Calculated properties

PBE+U gives trigonal LiYV3O8 (space group #156) a lattice parameter along the a axis of 5.894 Å and a c of 4.974 Å.
HSE06@PBE gives GaNbO4 (space group C2/m) a computed band-gap energy of 5.59 eV.
MACE-MPA-0 (machine-learned potential) predicts that Y2AlBN4 (space group Cm) has a mean atomic volume of 13.4 A^3/atom.
TPSS predicts that cubic LiMg2Pt (space group #225) (biaxially strained by +2% in the (111) plane) has a computed band-gap energy of 0.00 eV.
HSE06@PBE gives rhombohedral ordered Ge0.75Si0.25O2 (space group #148) a computed band-gap energy of 3.37 eV.
r²SCAN gives orthorhombic Zr3GeO8 (space group #47) (uniaxial strain ∥ [010]: +2%) a mean atomic volume of 12.3 A^3/atom. In experiments on unstrained Zr3GeO8 (I-42m), the volume is 10.91 Å³/atom (diffraction).
PBEsol gives L21 TiCo2Sn (uniaxial strain ∥ [110]: +1%) a net magnetic moment μ of 0.50 Bohr magnetons per atom. When unstrained TiCo2Sn (full Heusler, Fm-3m) is measured, the saturation moment per atom is 0.49 μB.
SevenNet-0 (machine-learned potential) predicts that trigonal Rb4HfPtBr12 (space group #164) has a ΔE_f of -1.44 eV per atom.
r²SCAN predicts that cubic Ba2NiVO6 (space group #225) has a net magnetic moment μ of 0.10 Bohr magnetons per atom.
PBEsol predicts that CaC2-type BaC2 has a mean atomic volume of 22.8 A^3/atom.
LDA predicts that tetragonal Na2Au (space group #140) (remark: without LO-TO splitting) has a top zone-centre optical mode of 205 1/cm.
PBEsol+D3(BJ)-ATM predicts that zinc blende InAs (biaxially strained by +0.75% in the (110) plane) has a strain energy of 1.014 meV/atom and a direction-averaged in-plane stress σ_ip (positive for tension) of 0.807 GPa.
PBE gives tetragonal CSi9 (space group #82) a mean atomic volume of 17.9 A^3/atom.
r²SCAN predicts that rhombohedral BaAl2HfO6 (space group #155) has a ΔE_f of -3.14 eV per atom.
revTPSS gives trigonal PbSb2O6 (space group #162) a mean atomic volume of 14.8 A^3/atom. As measured, it has a volume of 14.49 Å³/atom (diffraction).
SevenNet-0+D3(BJ) (machine-learned potential) gives ScPb2NbO6 (space group Amm2) a mean atomic volume of 14.1 A^3/atom.
PBEsol gives WC-type NbN a lowest optical-branch frequency at the BZ center (negative for an imaginary mode) of 525.8 1/cm.
r²SCAN+D4 predicts that tetragonal Bi2O2Te (space group #139) has a mean atomic volume of 20.1 A^3/atom.
EAM (force field) predicts that bcc Nb (P = 6 GPa) has a mean atomic volume of 17.5 A^3/atom. In the lab, Nb (Im-3m) at ambient pressure shows a volume of 18.07 Å³/atom (diffraction).
SCAN gives orthorhombic MnFePtNi (space group #47) a net magnetic moment μ of 2.04 Bohr magnetons per atom.
vdW-DF2 predicts that Pb3SnNb2O9 (space group P4/mmm) (remark: doubtful: it includes the strain energy of another functional's geometry) has a ΔE_f of -1.91 eV per atom.
PBE gives Hf2ZrTiO8 (space group P-42m) (+1.6% uniaxial strain along [100]) a mean atomic volume of 11.0 A^3/atom.
PBE predicts that rhombohedral PbSnSTe (space group #160) has a mean atomic volume of 29.9 A^3/atom.
PBEsol gives monoclinic EuGaO3 (space group #12) (uniaxial strain ∥ [100]: +0.8%) a mean atomic volume of 13.8 A^3/atom.